{"formula": "vanadium platinum silicide VPt2Si3", "sg": "Pmc2_1", "case": "neutral antisite vanadium on the Si sublattice (9-fold site), 24-atom cell, from the pure elements", "xc": "r2SCAN meta-GGA", "remark": "doubtful: it includes the strain energy of another functional's geometry", "energy of formation [eV]": 1.3}
{"formula": "Ge3Si3N8", "sg": "Pm", "case": "Al substituting for Ge (site 2 of 3), 1 in 6", "xc": "WC", "remark": "doubtful: the moment doesn't fit the electron count, so bands are partly filled on this k-mesh", "net spin magnetisation per cell [μ_B]": 0.743, "highest spin moment of any atom [μ_B]": 0.082}
{"formula": "SmO", "sg": "Fm-3m", "experiment": "a = 4.988 Å (diffraction)", "xc": "GGA-PBEsol", "lattice parameter along the a axis [Å]": 4.944}
{"formula": "ZrN (zirconium nitride)", "sg": "P6_3/mmc", "case": "neutral N vacancy defect (VN), 36-atom cell", "xc": "r2SCAN meta-GGA", "DOS within ~0.4 eV of E_F [states/eV per atom]": 0.274}
{"formula": "magnesium beryllium cadmium telluride Mg2BeCd2Te5", "sg": "Cm", "case": "S dopant on a Te site (STe) (site 3 of 5), 1 in 15", "xc": "r2SCAN meta-GGA", "lattice parameter along the a axis [Å]": 7.680, "unit-cell parameter b [Å]": 4.435, "unit-cell edge length c [Å]": 18.53, "average distance from the dopant site to its 4 nearest neighbors [Å]": 2.505, "lattice volume change on a per-atom basis [%]": -2.600}
{"formula": "CdHgSSe", "sg": "R3m", "case": "(11-20) surface plane, 6.4 Å film", "xc": "HSE06 hybrid DFT", "calculated band gap [eV]": 2.1}
{"formula": "TiO2 (titanium dioxide)", "sg": "Pnma", "case": "(001) surface plane, 13.5 Å film", "xc": "r2SCAN meta-GGA", "mean nearest-neighbour distance [Å]": 1.840, "film thickness measured between the outermost atomic centers [Å]": 12.33, "shortest interatomic contact [Å]": 1.779}
{"formula": "intermetallic Na3Li3Bi2", "sg": "P-6m2", "case": "Te dopant on a Bi site (TeBi) (next to 2 Li and 9 Na), 1 in 6", "xc": "revPBE+D3(BJ)", "remark": "doubtful: it includes the strain energy of another functional's geometry", "ΔE_sub [eV]": -0.7}
{"formula": "hafnium zirconium selenide HfZrSe4", "sg": "C2/m", "case": "ultrathin sheet, 3 layers", "xc": "r²SCAN+rVV10", "ionization potential (IP) [eV]": 5.8}
{"formula": "SnPb2SiCGe3", "sg": "Amm2", "case": "(010) surface, 20.7 Å film", "xc": "PET-OMat-S (machine-learned potential)", "specific surface energy [J m-2]": 0.6}
{"formula": "vanadium ruthenium silicide VRuSi", "sg": "F-43m", "case": "(110) surface plane, 10.0 Å film", "xc": "GGA-PBEsol", "specific surface energy [J m-2]": 2.1}
{"formula": "Li4Mg3Cd", "sg": "R-3m", "case": "In substituting for Mg (8-fold site), 1 in 12", "xc": "LAK", "remark": "doubtful: it includes the strain energy of another functional's geometry", "ΔE_sub [eV]": -0.8}